compound & symmetry & system & measured & functional & average volume per atom [Å³/atom] \\
\hline
VNiSb & No. 216 & at p = 2.5 GPa & - & MACE-MPA-0 (machine-learned potential) & 16.8 \\
ZnRh2Ga & Fm-3m & - & - & MACE-MPA-0 (machine-learned potential) & 13.8 \\
CoNi3 & No. 139 & - & - & r²SCAN+rVV10 & 10.4 \\
In4Se5S & Cm & -1.2% uniaxial strain along [010] & - & DFT-LDA & 23.9 \\
MoSi2-type Au2Al & - & (001) biaxial strain, ε = +0.5% & - & SOGGA & 16.0 \\
rock-salt titanium nitride & No. 225 & (111) biaxial strain, ε = +2% & unstrained TiN (Fm-3m): volume = 9.49 Å³/atom (diffraction) & GGA-PBEsol & 9.5 \\
InGaPSb & No. 25 & - & - & HSE & 27.1 \\
KPdS6Br & No. 149 & - & - & GGA-PBEsol & 25.7 \\
Cs2SnBrCl3I2 & No. 42 & - & - & SevenNet-0 (machine-learned potential) & 40.7 \\
ZnZr6Sn & P-6m2 & - & - & PET-OMAD-S (machine-learned potential) & 20.7 \\
RaSrMgMoO6 & No. 216 & - & - & GGA-PBEsol & 13.0 \\
Mg2Zn3Se4Te & Imm2 & at 8 GPa & - & SevenNet-0 (machine-learned potential) & 23.0 \\